crystal; space group; case; method; V/N [Å³/atom]; lab value
α-Si3N4; P31c; -; MACE-MPA-0 (machine-learned potential); 10.6; volume = 10.49 Å³/atom (diffraction)
rock-salt PbSe; Fm-3m; -; PBEsol; 28.4; volume = 28.71 Å³/atom (diffraction)
MnFe7B4; Amm2; at p = 2.5 GPa; PBE; 8.9; -
AuBr; F-43m; -; PBEsol; 28.4; AuBr (I41/amd): volume = 27.85 Å³/atom (diffraction)
CoAg; Cmmm; -; MACE-MPA-0 (machine-learned potential); 14.8; -
Mn6Pt5Cu; Pmmm; -; PET-OMat-S (machine-learned potential); 14.8; -
W; Im-3m; under biaxial strain of -1% in the (001) plane; PBE; 15.8; unstrained W (Im-3m): volume = 15.85 Å³/atom (diffraction)
Ag2SeP; R-3m; at p = 2.5 GPa; PBE; 18.9; -
ZrSi5Ge6; P3m1; -; PBE; 23.0; -
4H-Si; P63/mmc; -; PBE; 20.5; Si (Fd-3m): volume = 20.02 Å³/atom (298 K, diffraction)
Rh2NiCu; Cm; -1.5% [100] uniaxial strain; PET-OMat-S (machine-learned potential); 12.8; -
Fe2CoZn7O10; P1; -; PBE+U; 12.6; -